Relaxed structures from a DFT study of Li on Zr's site in ZrSiO4 (I41/amd)

They can include metastable forms and reference structures, such as a clean host or a free molecule. Learned potentials proposed many of the starting structures, and made any amorphous part.

A periodic cell (LiO168Si42Zr41, charge -3), relaxed in r2SCAN with forces of up to 0.11 eV/Å left:
252
Lattice="-13.2452 0 5.988 -6.6226 -13.2452 0 3.3113 3.3113 14.9701" pbc="T T T"
O -4.482 -8.275 0.362
Si -3.304 -4.96 0.75
O -6.631 -10.41 1.137
O -6.62 -12.859 1.236
O -9.933 -12.819 1.818
O -3.284 -6.161 1.836
O -3.313 -3.736 1.82
Si -6.625 -11.57 2.233
Si -6.624 -4.986 2.235
Zr -3.312 -1.655 2.25
O -1.225 -1.673 2.681
O -5.398 -1.637 2.68
O -7.921 -8.275 2.825
O -5.31 -8.276 2.854
O -12.032 -11.61 3.316
O -7.841 -11.585 3.333
O -7.84 -4.969 3.333
O -5.407 -4.975 3.332
Zr -9.931 -11.575 3.739
Si -6.624 -8.277 3.745
Zr -9.929 -4.982 3.743
Zr -3.317 -4.981 3.744
Si -6.622 -1.652 3.743
O -9.975 -9.518 4.197
O -9.975 -7.038 4.198
O -3.265 -7.033 4.204
O -9.935 -2.877 4.167
O -3.314 -2.877 4.173
O -3.307 -0.434 4.173
O -13.21 -9.499 4.802
O -13.21 -7.048 4.803
O -6.621 -2.87 4.816
O -6.625 -0.435 4.821
O -0.001 -0.439 4.818
O -6.632 -9.496 4.856
O -6.632 -7.059 4.856
Zr -13.245 -11.58 5.233
Zr -6.626 -11.572 5.231
Si -9.951 -8.279 5.237
Zr -13.243 -4.959 5.236
Zr -6.623 -4.982 5.233
Si -9.933 -1.659 5.239
Si -3.31 -1.655 5.241
O -17.754 -11.61 5.652
O -15.324 -11.59 5.668
O -11.159 -11.606 5.67
O -8.715 -11.595 5.674
O -8.714 -4.96 5.675
O -4.531 -4.96 5.675
O -11.156 -4.947 5.673
O -2.083 -4.949 5.677
O -15.281 -8.278 6.246
O -11.159 -8.278 6.331
O -8.73 -8.28 6.317
O -4.525 -8.278 6.316
O -11.147 -1.664 6.315
O -8.712 -1.659 6.311
O -4.529 -1.653 6.315
O -2.09 -1.657 6.315
Si -16.55 -11.594 6.736
Si -9.938 -11.594 6.737
Zr -13.267 -8.272 6.736
Zr -6.63 -8.276 6.724
Si -9.936 -4.962 6.74
Si -3.309 -4.962 6.741
Zr -6.623 -1.657 6.732
Zr -13.247 -1.63 6.73
O -13.239 -10.374 7.159
O -6.627 -10.372 7.174
O -13.238 -6.177 7.162
O -6.629 -6.184 7.172
O -13.243 -3.738 7.16
O -6.627 -3.742 7.163
O -6.623 0.432 7.165
O -0.001 0.433 7.165
O -16.533 -10.393 7.822
O -9.941 -10.376 7.812
O -9.939 -6.182 7.813
O -3.307 -6.185 7.81
O -9.93 -3.745 7.817
O -3.311 -3.741 7.812
O -9.933 0.424 7.804
O -3.313 0.433 7.811
Si -13.247 -11.59 8.232
Zr -16.664 -8.276 8.181
Zr -9.949 -8.279 8.225
Zr -3.317 -8.276 8.234
Si -13.243 -4.956 8.231
Si -6.625 -4.961 8.235
Zr -9.939 -1.653 8.235
Zr -3.311 -1.658 8.243
Si -0.003 1.652 8.237
O -14.483 -8.278 8.637
O -12.034 -8.278 8.673
O -7.856 -8.278 8.655
O -5.411 -8.282 8.658
O -12.018 -1.673 8.671
O -7.845 -1.656 8.655
O -5.406 -1.652 8.658
O -1.216 -1.652 8.657
O -18.653 -11.58 9.32
O -14.461 -11.599 9.309
O -12.026 -11.588 9.306
O -12.023 -4.962 9.306
O -7.845 -4.961 9.307
O -5.402 -4.961 9.297
O -14.456 -4.949 9.312
O -1.224 1.647 9.307
O 1.218 1.654 9.308
Zr -16.565 -11.57 9.729
Si -13.279 -8.279 9.718
Si -6.635 -8.281 9.725
Zr -9.929 -4.968 9.735
Zr -3.306 -4.968 9.747
Si -13.246 -1.657 9.731
Si -6.627 -1.654 9.729
Si 0.005 -1.652 9.729
Zr -3.314 1.652 9.735
O -3.313 -0.433 10.143
O -16.512 -9.52 10.191
O -9.936 -9.503 10.155
O -9.937 -7.061 10.155
O -3.314 -7.069 10.151
O -9.929 -2.875 10.162
O -3.309 -2.862 10.151
O -9.931 -0.434 10.154
O -13.263 -9.497 10.8
O -6.646 -9.506 10.791
O -13.263 -7.06 10.799
O -6.634 -7.06 10.793
O -13.241 -2.874 10.809
O -6.63 -2.874 10.796
O -6.635 -0.431 10.794
O 0.016 -0.428 10.794
Si -16.549 -8.277 11.224
Si -9.936 -8.282 11.226
Si -3.313 -8.289 11.231
Zr -13.248 -4.967 11.225
Zr -6.603 -4.968 11.235
Si -9.928 -1.65 11.228
Si -3.31 -1.645 11.235
Zr -6.629 1.654 11.227
Zr -0.002 1.656 11.233
O -11.155 -4.97 11.647
O -4.526 -4.962 11.611
O -2.087 -4.963 11.61
O -17.78 -11.599 11.66
O -15.335 -11.605 11.66
O -8.719 -4.97 11.652
O -4.534 1.642 11.654
O -2.099 1.638 11.653
O 2.093 1.676 11.655
O -15.336 -8.278 12.316
O -11.161 -8.285 12.29
O -8.718 -8.281 12.298
O -4.557 -8.328 12.263
O -8.712 -1.652 12.302
O -11.152 -1.65 12.296
O -4.553 -1.611 12.268
O -2.068 -1.609 12.268
Zr -13.252 -8.277 12.72
Zr -6.609 -8.273 12.722
Si -9.937 -4.972 12.726
Si -3.305 -4.966 12.723
Zr -13.243 -1.652 12.722
Zr -6.605 -1.661 12.727
Zr -0.013 -1.663 12.727
Si -9.935 1.65 12.726
Si -3.316 1.625 12.735
O -13.247 -10.369 13.149
O -6.641 -10.374 13.144
O -13.235 -6.185 13.146
O -6.616 -6.183 13.135
O -6.619 -3.75 13.135
O -13.231 -3.745 13.149
O -6.636 0.441 13.146
O 0.013 0.441 13.145
O -3.312 -6.284 13.607
O -3.311 -3.656 13.621
O -16.557 -10.374 13.795
O -9.94 -10.378 13.785
O -9.954 -6.198 13.787
O -9.953 -3.744 13.786
O -9.938 0.433 13.802
O -3.315 0.419 13.815
Zr -9.934 -8.287 14.218
Si -13.232 -4.966 14.222
Si -6.605 -4.967 14.234
Zr -9.931 -1.662 14.223
Si -6.627 1.656 14.221
Si -0.002 1.656 14.221
Zr -3.313 -8.168 14.271
Zr -3.309 -1.764 14.272
O -14.464 -8.28 14.646
O -12.029 -8.282 14.636
O -7.855 -8.281 14.648
O -5.429 -8.302 14.631
O -12.024 -1.651 14.64
O -5.426 -1.633 14.634
O -1.196 -1.635 14.636
O -7.854 -1.652 14.652
O -7.891 -4.968 15.235
O -14.46 -4.965 15.278
O -12.018 -4.968 15.296
O -5.444 -4.963 15.329
O -7.848 1.658 15.291
O -5.411 1.659 15.293
O -1.22 1.659 15.293
O 1.215 1.655 15.294
Si -13.242 -8.281 15.716
Si -6.63 -8.285 15.718
Zr -9.913 -4.972 15.729
Si -6.628 -1.647 15.72
Zr -3.312 1.63 15.713
Zr -9.936 1.662 15.724
Li -3.404 -4.927 15.788
O -16.558 -9.5 16.125
O -9.942 -9.505 16.136
O -9.943 -7.07 16.14
O -9.939 -2.865 16.141
O -3.318 -2.837 16.111
O -9.939 -0.429 16.146
O -3.31 -0.39 16.202
O -13.232 -9.503 16.781
O -13.236 -7.059 16.781
O -6.646 -7.08 16.801
O -13.236 -2.873 16.782
O -6.645 -2.851 16.804
O -6.624 -0.421 16.787
Si -9.939 -8.289 17.212
Zr -13.246 -4.967 17.223
Zr -6.522 -4.967 17.168
Si -9.937 -1.65 17.218
Zr -6.621 1.659 17.221
O -11.139 -4.964 17.647
O -8.695 -4.965 17.616
O -8.717 1.672 17.642
O -4.535 1.67 17.648
O -15.315 -8.326 18.252
O -11.157 -8.281 18.287
O -11.156 -1.653 18.288
O -8.717 -1.636 18.288
Zr -13.262 -8.271 18.713
Si -9.9 -4.961 18.702
Si -9.934 1.689 18.725
O -13.249 -6.184 19.123
O -13.248 -3.75 19.122
O -6.614 2.871 19.137
O -9.936 0.447 19.776
O -9.932 2.894 19.805
Si -13.26 -4.966 20.221
O -12.013 -1.652 20.638

A periodic cell (LiO64Si16Zr15, atomic moments summing to 0.9 μB), relaxed in r2SCAN with forces of up to 0.18 eV/Å left:
96
Lattice="6.6226 -6.6226 5.988 6.6226 6.6226 5.988 -6.6226 -6.6226 5.988" pbc="T T T"
O -1.207 -1.69 2.668
O 1.24 -1.663 2.719
Si -0.011 -1.667 3.755
Zr 3.318 1.645 3.76
O 3.333 -2.862 4.165
O 3.288 -0.43 4.182
O -0.064 -2.873 4.848
O -0.07 -0.45 4.83
Zr -0.008 -4.984 5.232
Si 3.303 -1.653 5.261
O 4.521 -4.96 5.66
O -4.528 -4.943 5.684
O -2.094 -4.939 5.675
O 2.081 -4.914 5.655
O 4.539 1.644 5.668
O 2.094 1.659 5.673
O 2.031 -1.672 6.28
O 4.491 -1.629 6.337
Si 3.301 -4.942 6.724
Zr 0.006 -1.665 6.74
Si 3.319 1.653 6.74
Si -3.308 -4.941 6.755
Zr 6.665 4.97 6.755
Li 6.351 -1.757 6.957
O 0.043 -6.188 7.145
O 6.631 -3.777 7.136
O 6.589 0.483 7.093
O 6.629 -6.22 7.206
O -0.057 -3.754 7.196
O 6.641 2.903 7.178
O -3.298 -6.173 7.818
O 3.304 -6.175 7.767
O -3.326 -3.738 7.85
O 3.305 -3.735 7.811
O 3.3 0.441 7.816
O 3.341 2.877 7.801
Zr 3.352 -8.269 8.184
Si 0.01 -4.994 8.247
Si 6.633 -4.958 8.233
Zr 3.39 -1.639 8.226
Si 6.611 1.64 8.218
Zr -3.284 -8.263 8.259
O 1.259 -8.373 8.562
O -1.188 -1.654 8.649
O 1.245 -1.665 8.644
O -1.172 -8.124 8.733
O 7.952 -1.677 8.729
O 5.36 -1.663 8.792
O 1.239 -4.962 9.305
O 7.848 -4.979 9.322
O 5.41 -4.942 9.309
O 5.393 1.651 9.305
O 7.832 1.657 9.302
O -1.178 -5.097 9.36
Si 0.096 -8.44 9.684
Zr 3.322 -4.918 9.715
Si 0.041 -1.665 9.729
Si 6.668 -1.666 9.707
Zr 3.292 1.663 9.733
Zr 9.938 1.673 9.726
O 3.369 -7.009 10.043
O 3.207 -9.468 10.132
O 3.306 -2.865 10.189
O 10.034 -2.885 10.198
O 3.306 -0.408 10.194
O 9.995 -0.423 10.196
O -0.059 -9.698 10.594
O 0.602 -7.217 10.79
O 0.02 -2.891 10.804
O 6.671 -2.88 10.817
O 0.032 -0.463 10.821
O 6.673 -0.44 10.8
Si 3.121 -8.183 11.102
Zr -0.008 -11.593 11.247
Zr 6.618 -4.964 11.236
Si 9.988 -1.653 11.247
Si 3.338 -1.639 11.249
Zr 0.029 -4.948 11.285
O 1.547 -7.895 11.739
O 4.537 -4.984 11.664
O 2.111 -4.942 11.656
O 8.75 -1.659 12.277
O 2.126 -1.648 12.335
O 4.563 -1.644 12.321
O 11.197 -1.648 12.316
O 4.111 -8.265 12.358
Si 3.321 -4.965 12.739
Zr 6.656 -1.66 12.695
O 6.615 -6.207 13.125
O 6.588 -3.758 13.178
O 3.249 -6.182 13.814
O 3.348 -3.735 13.805
Si 6.61 -5.007 14.226
Zr 3.318 -8.261 14.345
O 5.372 -5.085 15.263
O 7.853 -5.041 15.266

A periodic cell (LiO64Si16Zr15, net moment 1 μB), relaxed in HSE06 with forces of up to 0.22 eV/Å left:
96
Lattice="6.6226 -6.6226 5.988 6.6226 6.6226 5.988 -6.6226 -6.6226 5.988" pbc="T T T"
O -1.221 -1.503 2.605
O 1.224 -1.502 2.606
Si 0.001 -1.57 3.652
Zr 3.301 1.657 3.748
O 0.002 -3.153 4.108
O 3.252 -2.874 4.138
O 3.305 -0.444 4.172
O 0.003 -0.559 4.881
Zr 0 -5.133 5.316
Si 3.257 -1.676 5.253
O -4.505 -4.969 5.671
O -2.069 -4.969 5.691
O 2.071 -4.97 5.69
O 4.507 -4.968 5.671
O 4.598 1.629 5.698
O 2.127 1.655 5.672
O 1.972 -1.733 6.251
O 4.414 -1.664 6.354
Zr 6.624 5.087 6.709
Si -3.3 -4.966 6.753
Si 3.303 -4.966 6.752
Si 3.347 1.647 6.751
Li 6.518 -2.05 6.892
Zr -0.001 -1.572 6.864
O 0.002 -3.73 7.07
O 0.002 -6.176 7.219
O 6.625 -6.186 7.181
O 6.622 -3.82 7.182
O 6.625 2.9 7.245
O -3.286 -6.186 7.827
O 3.288 -6.185 7.827
O -3.311 -3.771 7.845
O 3.313 -3.771 7.846
O 3.268 0.439 7.822
O 3.362 2.876 7.81
Zr -3.315 -8.276 8.233
Zr 3.317 -8.277 8.234
Si 0.001 -4.889 8.215
Zr 3.406 -1.659 8.216
Si 6.624 -4.974 8.265
O -1.218 -8.265 8.68
O 1.219 -8.268 8.683
O -1.225 -1.595 8.68
O 1.224 -1.595 8.683
O 5.337 -1.656 8.797
O 7.912 -1.653 8.807
Si 6.624 2.36 8.75
O -1.2 -4.854 9.309
O 1.203 -4.855 9.309
O 5.38 1.51 9.293
O 7.867 1.509 9.295
O 5.418 -5.019 9.36
O 7.83 -5.018 9.361
Si -0.001 -8.416 9.707
Zr 3.324 -4.967 9.739
Si 6.622 -1.684 9.729
Si -0.002 -1.534 9.73
Zr 3.299 1.627 9.744
Zr 9.949 1.626 9.742
O 3.372 -9.497 10.123
O 3.322 -7.066 10.157
O 3.288 -2.905 10.191
O 9.96 -2.907 10.194
O 3.303 -0.432 10.185
O 9.945 -0.431 10.187
O -0.005 -6.907 10.67
O -0.007 -9.508 10.806
O 6.621 -2.904 10.838
O -0.001 -2.76 10.818
O -0.001 -0.354 10.825
O 6.619 -0.5 10.887
Si 3.37 -8.298 11.238
Zr 0.003 -4.727 11.171
Si 3.314 -1.665 11.229
Si 9.932 -1.665 11.229
Zr 0.003 -11.495 11.311
Zr 6.624 -4.958 11.251
O 2.031 -4.99 11.684
O 4.501 -4.968 11.661
O 0.014 -6.911 11.985
O 4.66 -8.359 12.231
O 2.214 -8.279 12.338
O 2.091 -1.656 12.299
O 4.528 -1.666 12.321
O 8.717 -1.665 12.321
O 11.154 -1.656 12.301
Si 3.279 -4.974 12.739
Zr 6.622 -1.679 12.73
O 6.625 -6.129 13.163
O 6.625 -3.727 13.17
O 3.357 -6.183 13.809
O 3.263 -3.745 13.798
Zr 3.206 -8.281 14.196
Si 6.624 -4.929 14.261
O 5.398 -4.925 15.307
O 7.85 -4.923 15.308

A periodic cell (LiO64Si16Zr15, charge -1), relaxed in HSE06 with forces of up to 0.11 eV/Å left:
96
Lattice="6.6226 -6.6226 5.988 6.6226 6.6226 5.988 -6.6226 -6.6226 5.988" pbc="T T T"
O -1.21 -1.689 2.674
O 1.232 -1.663 2.719
Si -0.015 -1.666 3.761
Zr 3.314 1.641 3.759
O 3.329 -2.857 4.155
O 3.292 -0.437 4.172
O -0.07 -0.458 4.843
O -0.065 -2.866 4.86
Zr -0.005 -4.982 5.235
Si 3.308 -1.654 5.261
O 4.511 -4.964 5.643
O -4.509 -4.954 5.668
O -2.089 -4.938 5.677
O 2.082 -4.914 5.656
O 4.527 1.65 5.653
O 2.098 1.652 5.672
O 2.028 -1.671 6.275
O 4.468 -1.632 6.348
Si 3.307 -4.942 6.722
Zr 0.038 -1.667 6.749
Si 3.323 1.649 6.74
Si -3.305 -4.943 6.753
Zr 6.665 4.983 6.751
Li 6.33 -1.792 6.963
O 0.041 -6.185 7.148
O 6.634 -3.817 7.117
O 6.595 0.53 7.077
O 6.629 -6.24 7.219
O -0.045 -3.756 7.196
O 6.641 2.925 7.18
O -3.297 -6.173 7.821
O 3.311 -6.173 7.765
O 3.309 -3.743 7.819
O 3.306 0.448 7.826
O 3.344 2.874 7.8
O -3.323 -3.749 7.858
Zr 3.352 -8.27 8.178
Si 6.634 -4.959 8.229
Zr 3.42 -1.639 8.216
Si 6.613 1.654 8.217
Zr -3.292 -8.263 8.263
Si 0.014 -4.991 8.253
O 1.253 -8.38 8.55
O -1.178 -1.651 8.642
O 1.249 -1.66 8.643
O -1.172 -8.142 8.715
O 7.96 -1.673 8.744
O 5.37 -1.663 8.79
O 1.241 -4.962 9.31
O 5.419 -4.95 9.322
O 7.842 -4.986 9.334
O 5.402 1.663 9.315
O 7.825 1.672 9.312
O -1.176 -5.086 9.362
Si 0.09 -8.451 9.67
Zr 3.328 -4.913 9.709
Si 0.045 -1.658 9.729
Si 6.672 -1.664 9.711
Zr 3.292 1.653 9.734
Zr 9.94 1.676 9.732
O 3.354 -7.013 10.033
O 3.201 -9.462 10.117
O 3.316 -2.863 10.187
O 10.033 -2.881 10.195
O 3.317 -0.414 10.189
O 9.999 -0.428 10.191
O -0.062 -9.703 10.584
O 0.594 -7.239 10.784
O 0.025 -2.883 10.806
O 6.671 -2.871 10.83
O 0.033 -0.458 10.823
O 6.672 -0.444 10.813
Si 3.091 -8.183 11.091
Zr 6.62 -4.965 11.229
Si 9.99 -1.652 11.246
Si 3.339 -1.639 11.246
Zr -0.004 -11.577 11.282
Zr 0.028 -4.942 11.307
O 2.122 -4.937 11.647
O 1.515 -7.892 11.692
O 4.536 -4.988 11.665
O 8.757 -1.656 12.28
O 2.132 -1.647 12.338
O 4.557 -1.645 12.328
O 11.194 -1.65 12.32
O 4.046 -8.266 12.364
Si 3.321 -4.967 12.741
Zr 6.652 -1.658 12.692
O 6.62 -6.204 13.125
O 6.592 -3.765 13.167
O 3.249 -6.173 13.826
O 3.343 -3.739 13.808
Si 6.614 -5.004 14.229
Zr 3.31 -8.265 14.353
O 5.373 -5.076 15.261
O 7.854 -5.035 15.268

A periodic cell (LiO64Si16Zr15, charge -2, net moment 1 μB), relaxed in HSE06 with forces of up to 0.32 eV/Å left:
96
Lattice="6.6226 -6.6226 5.988 6.6226 6.6226 5.988 -6.6226 -6.6226 5.988" pbc="T T T"
O -1.217 -1.658 2.676
O 1.218 -1.656 2.677
Zr 3.314 1.662 3.743
Si 0 -1.658 3.751
O 3.312 -2.869 4.152
O 3.314 -0.443 4.152
O 0 -2.885 4.808
O 0 -0.43 4.807
Zr 0 -4.974 5.231
Si 3.314 -1.656 5.253
O -4.512 -4.979 5.66
O -2.086 -4.965 5.662
O 2.088 -4.965 5.662
O 4.513 -4.978 5.658
O 2.088 1.65 5.661
O 4.514 1.666 5.659
O 2.042 -1.657 6.271
O 4.474 -1.653 6.35
Si -3.303 -4.971 6.737
Si 3.305 -4.971 6.736
Si 3.304 1.658 6.736
Zr 6.623 4.971 6.732
Zr 0 -1.655 6.76
Li 6.622 -1.659 6.881
O 6.624 -3.807 7.098
O 6.622 0.493 7.087
O 0.001 -6.188 7.163
O 6.623 -6.224 7.19
O 0.002 -3.763 7.167
O 6.622 2.911 7.187
O -3.31 -6.193 7.805
O 3.311 -6.193 7.804
O -3.283 -3.772 7.823
O 3.285 -3.773 7.824
O 3.286 0.459 7.822
O 3.312 2.88 7.803
Zr -3.323 -8.281 8.228
Zr 3.323 -8.28 8.231
Si 0.001 -4.977 8.243
Si 6.623 -4.95 8.215
Zr 3.401 -1.655 8.191
Si 6.623 1.634 8.211
O -1.222 -8.281 8.598
O 1.223 -8.277 8.597
O -1.221 -1.655 8.655
O 1.221 -1.656 8.655
O 5.322 -1.655 8.81
O 7.925 -1.659 8.811
O -1.215 -4.987 9.318
O 1.217 -4.988 9.317
O 5.409 -4.96 9.308
O 7.837 -4.959 9.308
O 5.408 1.643 9.303
O 7.836 1.644 9.304
Si 0.001 -8.297 9.652
Zr 3.312 -4.962 9.734
Si 0 -1.651 9.726
Si 6.623 -1.658 9.722
Zr 3.306 1.648 9.731
Zr 9.938 1.649 9.728
O 3.31 -9.492 10.141
O 3.311 -7.066 10.14
O 3.273 -2.893 10.171
O 9.975 -2.893 10.172
O 3.273 -0.42 10.171
O 9.972 -0.421 10.171
O -0.004 -7.023 10.632
O 0.003 -9.533 10.652
O 0 -2.871 10.813
O 6.622 -2.876 10.83
O -0.001 -0.435 10.815
O 6.624 -0.439 10.83
Si 3.309 -8.279 11.241
Zr 6.621 -4.964 11.224
Si 3.297 -1.656 11.213
Si 9.949 -1.657 11.214
Zr 0.003 -11.562 11.29
Zr 0 -4.97 11.295
O 2.108 -4.956 11.647
O 4.535 -4.971 11.651
O 2.148 -8.276 12.337
O 4.581 -8.281 12.259
O 2.091 -1.657 12.309
O 4.518 -1.656 12.283
O 8.728 -1.657 12.284
O 11.154 -1.655 12.31
Si 3.318 -4.965 12.725
Zr 6.622 -1.658 12.678
O 6.623 -6.174 13.154
O 6.624 -3.748 13.152
O 3.336 -6.164 13.81
O 3.311 -3.742 13.79
Zr 3.223 -8.278 14.177
Si 6.623 -4.962 14.233
O 5.403 -4.954 15.301
O 7.843 -4.956 15.301

A periodic cell (LiO64Si16Zr15, charge -3), relaxed in HSE06:
96
Lattice="6.6226 -6.6226 5.988 6.6226 6.6226 5.988 -6.6226 -6.6226 5.988" pbc="T T T"
O -1.225 -1.658 2.679
O 1.226 -1.657 2.68
Si 0 -1.657 3.742
Zr 3.319 1.662 3.742
O 3.314 -2.871 4.156
O 3.313 -0.443 4.155
O 0 -2.882 4.804
O 0 -0.432 4.804
Zr -0.001 -4.975 5.233
Si 3.314 -1.656 5.256
O -4.511 -4.976 5.652
O -2.088 -4.965 5.668
O 2.089 -4.965 5.668
O 4.511 -4.976 5.652
O 2.089 1.651 5.668
O 4.512 1.662 5.652
O 2.041 -1.657 6.272
O 4.47 -1.655 6.353
Si -3.31 -4.969 6.736
Si 3.31 -4.969 6.736
Li 6.629 -1.632 6.734
Si 3.311 1.656 6.736
Zr 6.623 4.965 6.717
Zr 0 -1.657 6.754
O 0 -3.759 7.146
O 6.623 -3.811 7.118
O 6.624 0.495 7.119
O 0.001 -6.179 7.167
O 6.623 -6.239 7.2
O 6.623 2.923 7.199
O -3.315 -6.191 7.804
O 3.315 -6.191 7.804
O -3.304 -3.768 7.82
O 3.304 -3.768 7.82
O 3.304 0.455 7.819
O 3.315 2.877 7.803
Zr -3.304 -8.28 8.237
Zr 3.304 -8.28 8.239
Si 0 -4.96 8.241
Si 6.623 -4.966 8.215
Zr 3.405 -1.656 8.191
Si 6.623 1.652 8.216
O -1.219 -8.278 8.616
O 1.219 -8.278 8.616
O -1.22 -1.657 8.649
O 1.22 -1.657 8.649
O 5.314 -1.656 8.832
O 7.932 -1.656 8.832
O 5.409 -4.965 9.316
O 7.837 -4.966 9.316
O -1.235 -4.938 9.284
O 1.236 -4.938 9.284
O 5.409 1.652 9.316
O 7.837 1.652 9.316
Si 0 -8.279 9.725
Zr 3.304 -4.961 9.731
Si 0 -1.656 9.73
Si 6.623 -1.656 9.734
Zr 3.304 1.647 9.729
Zr 9.943 1.647 9.728
O 3.309 -9.494 10.144
O 3.31 -7.065 10.144
O 3.28 -2.893 10.176
O 9.965 -2.893 10.176
O 3.28 -0.421 10.176
O 9.966 -0.421 10.176
O 0 -9.589 10.626
O 0 -6.972 10.63
O 0 -2.877 10.81
O 6.623 -2.876 10.843
O 0 -0.437 10.812
O 6.623 -0.438 10.844
Si 3.309 -8.279 11.244
Zr 6.623 -4.961 11.223
Si 3.303 -1.657 11.218
Si 9.943 -1.657 11.218
Zr 0 -11.497 11.268
Zr 0.001 -5.061 11.269
O 2.111 -4.961 11.64
O 4.534 -4.971 11.656
O 2.153 -8.278 12.34
O 4.581 -8.28 12.26
O 2.102 -1.657 12.314
O 4.523 -1.657 12.292
O 8.723 -1.656 12.292
O 11.143 -1.657 12.314
Si 3.313 -4.967 12.724
Zr 6.623 -1.657 12.725
O 6.623 -6.178 13.134
O 6.623 -3.757 13.156
O 3.319 -6.168 13.807
O 3.308 -3.745 13.791
Zr 3.218 -8.279 14.178
Si 6.623 -4.977 14.229
O 5.387 -5 15.271
O 7.859 -5 15.271

A periodic cell (LiO64Si16Zr15, charge -2, net moment 1 μB), relaxed in HSE06 with forces of up to 0.12 eV/Å left:
96
Lattice="6.6226 -6.6226 5.988 6.6226 6.6226 5.988 -6.6226 -6.6226 5.988" pbc="T T T"
O -1.219 -1.674 2.667
O 1.22 -1.674 2.667
Si 0 -1.66 3.738
Zr 3.303 1.656 3.736
O 3.322 -2.871 4.155
O 3.316 -0.441 4.152
O 0 -2.892 4.793
O 0 -0.433 4.799
Zr 0 -4.976 5.26
Si 3.32 -1.655 5.254
O -4.516 -4.976 5.652
O -2.09 -4.965 5.666
O 2.091 -4.965 5.665
O 4.516 -4.976 5.652
O 4.561 1.615 5.692
O 2.111 1.653 5.656
O 2.047 -1.659 6.269
O 4.478 -1.645 6.353
Si -3.312 -4.969 6.735
Si 3.313 -4.969 6.735
Li 6.63 -1.903 6.677
Zr 0 -1.641 6.741
Si 3.32 1.651 6.738
Zr 6.623 4.989 6.713
O 6.623 -3.822 7.122
O 0.001 -3.746 7.132
O 6.623 2.868 7.144
O 0 -6.168 7.167
O 6.623 -6.241 7.199
O 6.623 0.394 7.235
O -3.315 -6.188 7.807
O 3.316 -6.188 7.807
O -3.309 -3.769 7.821
O 3.309 -3.769 7.821
O 3.302 0.455 7.826
O 3.315 2.876 7.8
Zr -3.301 -8.283 8.236
Zr 3.302 -8.283 8.237
Si 6.623 -4.974 8.22
Si 0 -4.941 8.223
Zr 3.401 -1.657 8.191
Si 6.623 1.74 8.277
O -1.216 -8.265 8.621
O 1.217 -8.265 8.62
O -1.22 -1.64 8.639
O 1.221 -1.639 8.638
O 5.314 -1.648 8.83
O 7.931 -1.648 8.829
O 5.411 -4.969 9.318
O 7.836 -4.969 9.319
O -1.227 -4.908 9.28
O 1.228 -4.908 9.28
O 5.392 1.662 9.3
O 7.853 1.662 9.3
Si 0 -8.256 9.732
Zr 3.32 -4.966 9.725
Si 0 -1.627 9.714
Si 6.623 -1.65 9.736
Zr 3.277 1.646 9.732
Zr 9.968 1.646 9.732
O 3.301 -9.494 10.143
O 3.308 -7.063 10.14
O 3.268 -2.903 10.182
O 9.978 -2.903 10.182
O 3.277 -0.424 10.175
O 9.969 -0.424 10.175
O 0 -6.935 10.634
O 0.001 -9.557 10.654
O 0 -2.858 10.787
O 6.623 -2.871 10.841
O 0 -0.421 10.809
O 6.623 -0.425 10.842
Si 3.303 -8.277 11.242
Zr 0.001 -4.993 11.155
Zr 6.623 -4.955 11.225
Si 3.301 -1.66 11.218
Si 9.945 -1.66 11.219
Zr 0 -11.489 11.261
O 4.512 -4.969 11.644
O 2.062 -5.007 11.679
O 2.145 -8.268 12.341
O 4.576 -8.281 12.258
O 2.096 -1.66 12.311
O 4.521 -1.655 12.294
O 8.725 -1.655 12.294
O 11.15 -1.66 12.311
Si 3.303 -4.971 12.726
Zr 6.623 -1.656 12.724
O 6.623 -6.164 13.125
O 6.623 -3.749 13.149
O 3.321 -6.168 13.814
O 3.308 -3.746 13.788
Zr 3.223 -8.28 14.179
Si 6.623 -4.966 14.222
O 5.395 -4.984 15.274
O 7.851 -4.984 15.274
